{"compound": "rutile MgF2", "space_group": "P42/mnm", "method": "DFT-PBE", "lattice constant a [Å]": 4.684, "lattice constant c [Å]": 3.084, "density [g/cm³]": 3.058, "mean distance to the nearest neighbour [Å]": 2.010, "lab value": "a = 4.62, c = 3.05 Å (rutile), density = 3.18 g/cm³ (sellaite)"}
{"compound": "Pb2ZrTiO6", "space_group": "Amm2", "method": "DFT-r2SCAN", "lattice constant a [Å]": 7.974, "lattice constant b [Å]": 5.803, "lattice constant c [Å]": 5.969, "density [g/cm³]": 7.810, "mean distance to the nearest neighbour [Å]": 2.017}
{"compound": "Y2CrMnO6", "space_group": "P-6m2", "method": "DFT-PBE", "lattice constant a [Å]": 3.545, "lattice constant c [Å]": 11.66, "density [g/cm³]": 4.979, "mean distance to the nearest neighbour [Å]": 2.012, "shortest distance from Y to its first shell of neighbours [Å]": 2.273, "longest distance from Y to its first shell of neighbours [Å]": 2.285}
{"compound": "MoB2", "space_group": "P63/mmc", "system": "+2.25% strain applied along the [1-100] axis", "method": "DFT-r2SCAN", "lattice constant a [Å]": 3.063, "lattice constant c [Å]": 13.88, "density [g/cm³]": 7.015, "mean distance to the nearest neighbour [Å]": 1.943, "shortest distance from Mo to its first shell of neighbours [Å]": 2.217, "longest distance from Mo to its first shell of neighbours [Å]": 2.378, "lab value": "unstrained MoB2 (phase not stated): density = 7.78 g/cm³ (X-ray density)"}
{"compound": "PdNi9Al2", "space_group": "P4/mmm", "method": "DFT-PBE", "lattice constant a [Å]": 3.588, "lattice constant c [Å]": 10.70}
{"compound": "ZrTi2VSi4", "space_group": "Pmm2", "system": "pressurized to 16 GPa", "method": "DFT-PBEsol", "lattice constant a [Å]": 3.510, "lattice constant b [Å]": 7.507, "lattice constant c [Å]": 4.036, "density [g/cm³]": 5.468, "mean distance to the nearest neighbour [Å]": 2.553, "shortest distance from Zr to its first shell of neighbours [Å]": 2.617}
{"compound": "Li2CdZnF6", "space_group": "R3", "system": "+2.4% uniaxial strain along [11-20]", "method": "DFT-PBEsol", "lattice constant a [Å]": 5.228, "lattice constant c [Å]": 13.98, "density [g/cm³]": 4.529, "mean distance to the nearest neighbour [Å]": 1.978, "shortest distance from Zn to its first shell of neighbours [Å]": 2.003, "longest distance from Zn to its first shell of neighbours [Å]": 2.106}
{"compound": "Li2FeO3", "space_group": "Cmc21", "system": "biaxially strained by -1% in the (100) plane", "method": "DFT-PBEsol", "lattice constant a [Å]": 9.063, "lattice constant b [Å]": 5.543, "lattice constant c [Å]": 4.977, "density [g/cm³]": 3.127, "mean distance to the nearest neighbour [Å]": 1.803, "shortest distance from Li to its first shell of neighbours [Å]": 1.929}
{"compound": "WMo3S2Se6", "space_group": "Cm", "system": "biaxially strained by -3% in the (100) plane", "method": "r2SCAN+D3(BJ)", "lattice constant a [Å]": 26.71, "lattice constant b [Å]": 3.168, "lattice constant c [Å]": 5.485, "density [g/cm³]": 7.370, "mean distance to the nearest neighbour [Å]": 2.445, "shortest distance from S to its first shell of neighbours [Å]": 2.381}
{"compound": "HgSO4", "space_group": "Pmn21", "method": "DFT-r2SCAN", "lattice constant a [Å]": 6.628, "lattice constant b [Å]": 4.796, "lattice constant c [Å]": 4.849, "density [g/cm³]": 6.392, "mean distance to the nearest neighbour [Å]": 1.611, "lab value": "a = 6.581, b = 4.785, c = 4.821 Å (diffraction, on the paper's own axes), density = 6.47 g/cm³ (rhombic, 293 K)"}
{"compound": "TaSiC2", "space_group": "P3m1", "method": "DFT-PBEsol", "lattice constant a [Å]": 3.214, "lattice constant c [Å]": 10.88, "density [g/cm³]": 7.950, "mean distance to the nearest neighbour [Å]": 1.960, "shortest distance from C to its first shell of neighbours [Å]": 1.878, "longest distance from C to its first shell of neighbours [Å]": 2.150}
{"compound": "Ru2PtNi", "space_group": "P3m1", "method": "DFT-r2SCAN", "lattice constant a [Å]": 2.709, "lattice constant c [Å]": 8.436, "density [g/cm³]": 14.12, "mean distance to the nearest neighbour [Å]": 2.564, "shortest distance from Pt to its first shell of neighbours [Å]": 2.638, "longest distance from Pt to its first shell of neighbours [Å]": 2.773}